Simulation summary

## C14H10As4 (P-1)
HSE06+D3(BJ) results
calculated E_gap: 1.65 eV

## iron arsenide (I41md)
PBEsol+DMFT results
largest screened d-shell local moment in the paramagnetic phase: 1.212 μ_B
largest instantaneous d-shell moment m_inst: 2.047 μ_B
quasiparticle mass enhancement factor m*/m_b: 2.617

## C20H20F6O4PS12 (P-1), at 1 gigapascals
HSE06+D3(BJ) results
volume: 11.0 Å3/atom
experimental value: C20H20F6O4PS12 (P-1) at ambient pressure: volume = 12.20 Å³/atom (293 K, diffraction)

## Ca-Co-Ga compound CaCo2Ga2 (I4/mmm)
MS0 results
formation energy per atom: -0.24 eV atom⁻¹

## CdZn3O4 (P-4m2)
HSE06 results
calculated min. direct gap: 1.817 eV
hole effective mass m_h* harmonically averaged over directions: 0.588 m_e
experimental value: CdZn3O4 (alloy, P63mc): band gap = 2.46 eV (film, near-band-edge luminescence)

## Ba2Ge2AsP3 (C2), +1.6% uniaxial strain along [001], other dimensions held
rVV10 results
calculated E_gap: 0.38 eV

## CsRbAgBi (Ama2)
vdW-DF3-opt2 results
remark: doubtful: it includes the strain energy of another functional's geometry
energy relative to the P21/m phase: 6.99 meV atom⁻¹

## barium iron tantalate (P4/mmm), (001)-plane biaxial strain: +0.8%
LDA results
remark: not the ground state
calculated E_gap: 0.00 eV

## ZnMgSe2 (zinc magnesium selenide) (Cm), Cm-ordered
r2SCAN0 results
remark: doubtful: it includes the strain energy of another functional's geometry
energy relative to the ordered Pmc21 structure: 2.632 meV atom⁻¹

## C3H5Cl5NNb (Pna21)
HSE06+D3(BJ) results
calculated E_gap: 3.67 eV

## cubic Laves phase ZrCo2
r2SCAN-L results
calculated E_gap: 0.00 eV

## PbBeS2 (R-3m), at 1.5 GPa
PET-OMat-S (machine-learned potential) results
volume: 18.4 Å3/atom

## Ge3PbC6 (R3m)
GFN1-xTB (tight binding) results
density of states within about 0.2 eV of the Fermi energy: 0.116 states/eV per atom

## MgHfF6 (P-31c)
PBEsol results
strong-absorption onset (α = 10 μm⁻¹): 7.758 eV
reflectance R at λ = 589 nm: 3.768 %
refractive index at 589 nm: 1.482
extinction coefficient k at 589 nm: 0.000
refractive index at 193 nm: 1.672
extinction coefficient k at 193 nm: 0.000

## GdPt3Ge (gadolinium platinum germanide) (P4mm), at the lattice parameters of ScPt3Ge
PBEsol+U results
density of states within about 0.2 eV of the Fermi energy: 0.413 states/eV per atom
spin polarisation of the electronic states near the Fermi level: -1.94 %
largest local spin magnetic moment μ_spin: 6.898 μ_B

## Bi4SSe5 (C2/m)
PET-OMat-S (machine-learned potential) results
softest optical mode frequency at q = 0 (negative if unstable): -39.74 1/cm